formula, space group, case, expt., functional, remark, result
WGeSi, C2/m, "biaxial ε∥ = +1.2%, (010) plane", -, r²SCAN, -, lattice constant a 12.81 Å; lattice constant b 3.251 Å; lattice constant c 8.736 Å; density 10.86 g/cm³; mean distance to the nearest neighbour 2.627 Å; shortest distance from Ge to its first shell of neighbours 2.640 Å
CsW₂O₆, Fd3̄m, "biaxial ε∥ = -1.5%, (001) plane", -, GGA-PBEsol, -, volume 15.1 Å³ per atom
PtS₂, P3̄m1, uniaxial strain ∥ [11̄00]: -0.8%, -, PBE+D3(BJ), -, "energy relative to the unstrained cell 0.601 meV/atom; uniaxial stress, positive in tension -1.376 GPa"
MoS₂, -, "nanosheet, εxx = +1%, other strain components zero, x ∥ shortest lattice vector", -, LDA, -, mean electron effective mass 0.44 electron masses
ZnBi2TiO6, Amm2, -, -, r²SCAN, doubtful: it includes the strain energy of another functional's geometry, energy relative to the P4mm structure 8.56 meV/atom
NbWS₂Se₂, -, "nanosheet, +1% uniaxial strain along the shortest lattice vector", -, LDA, -, density of states within about 0.2 eV of the Fermi level 0.521 states/eV per atom
HfPtSi₂, Pmn2₁, "biaxial ε∥ = -1.5%, (100) plane", -, GGA-PBE, -, "density of states within about 0.2 eV of the Fermi level 0.326 states/eV per atom; energy relative to the unstrained cell 5.060 meV/atom; mean in-plane stress, positive in tension -3.349 GPa"
ScGa₂Al₃N₆, Cm, -, -, PET-OMat-S (machine-learned potential), without LO-TO splitting, highest zone-center phonon frequency 760 cm⁻¹
CdSbSnI, Pmmn, -, -, PBE+D3(BJ), -, volume 30.0 Å³ per atom
ordered In₀.₂₅Al₀.₇₅N, P3m1, -, -, HSE06@PBE, -, calculated band gap 2.58 eV
YScO₃, Pm3̄m, -, -, MACE-MPA-0 (machine-learned potential), -, energy relative to the R-3c structure 383.9 meV/atom
rutile RuO₂, -, -, -, r²SCAN, -, density of states within about 0.2 eV of the Fermi level 0.487 states/eV per atom
Au₂CuSn₃, C2/m, -, -, PET-MAD-S 1.6 (machine-learned potential), -, lowest optical phonon at the zone centre (negative if imaginary) 34.24 cm⁻¹
ordered Hf₀.₂₅Ti₀.₇₅O₂, C222, "biaxial ε∥ = +3%, (100) plane", -, GW (G0W0 from PBEsol), -, calculated smallest direct gap 3.921 eV
Ag₃AsO₄, P4̄3n, fixed Ag₃PO₄ cell, -, GGA-PBE, doubtful, density of states within about 0.4 eV of the Fermi level 0.084 states/eV per atom
Pb₂CaCl₆, I4/mmm, -, -, GGA-PBE, -, lattice constant a 5.566 Å; lattice constant c 17.74 Å; density 4.032 g/cm³; mean distance to the nearest neighbour 2.790 Å
ordered In₀.₅Ga₀.₅S, P6̄m2, -, -, PBE+D3(BJ), -, lowest optical phonon at the zone centre (negative if imaginary) 26.37 cm⁻¹
GaBiAl₂O₆, Pm, -, -, GGA-PBEsol, -, formation energy -2.23 eV per atom
Ta₃SiGe₄, P4̄3m, -, -, r²SCAN, -, calculated band gap 0.00 eV
PdZn₃, P6̄m2, fixed PdAg₃ cell, -, r²SCAN+rVV10, doubtful, density of states within about 0.2 eV of the Fermi level 0.386 states/eV per atom; mean Fermi velocity 7.033 10⁵ m/s
m-Li₂ZrO₃, -, -, -, RPBE, doubtful, hole mass (harmonic mean over directions) 1.529 m_e
W₂AuAl₅, P4/mmm, "biaxial ε∥ = +1%, (001) plane", -, GGA-PBE, -, "energy relative to the unstrained cell 3.274 meV/atom; mean in-plane stress, positive in tension 3.349 GPa"
4H-Ag, P63/mmc, -, -, GFN1-xTB (tight binding), -, lowest optical phonon at the zone centre (negative if imaginary) 47.01 cm⁻¹
CsCl-type LuHg, Pm-3m, -, volume = 23.46 Å³/atom (diffraction), r²SCAN, -, volume 23.8 Å³ per atom
Sc4YBN6, P3m1, -, -, MACE-MPA-0 (machine-learned potential), -, volume 13.9 Å³ per atom
Hf₃Ge₂, P4/mbm, "biaxial ε∥ = -2%, (110) plane", -, CHGNet 0.3.0 (machine-learned potential), -, "energy relative to the unstrained cell 6.104 meV/atom; mean in-plane stress, positive in tension -2.696 GPa"
TiO₂, Pca2₁, fixed HfO₂ cell, "unstrained TiO2 (anatase, I41/amd): smallest direct gap = 3.5 eV", HSEsol, -, calculated smallest direct gap 3.584 eV
4H-GeC, -, "biaxial ε∥ = -1%, (0001) plane", -, HSE, -, calculated smallest direct gap 4.710 eV
V4Al2CO, P-3m1, -, -, GGA-PBEsol, -, density 5.184 g/cm³; mean distance to the nearest neighbour 2.188 Å; lattice constant a 2.800 Å; lattice constant c 13.48 Å; mean distance from the V site to its 3 nearest neighbours 2.027 Å
AlHO₂, -, nanosheet, -, GGA-PBE, -, height between the outermost atoms 0.001 Å; lattice constant a 2.728 Å; lattice constant b 4.822 Å; mean distance from the Al site to its 4 nearest neighbours 1.807 Å
In₄GaAl₂P₇, R3m, uniaxial strain ∥ [0001]: -1%, -, GGA-PBEsol, -, "hole mass (harmonic mean over directions) 0.223 m_e; energy relative to the unstrained cell 0.921 meV/atom; uniaxial stress, positive in tension -1.241 GPa"
wurtzite ZnSe, P6₃mc, -, "band gap = 2.8 eV (wurtzite, 300 K, direct)", HSEsol, -, calculated smallest direct gap 2.430 eV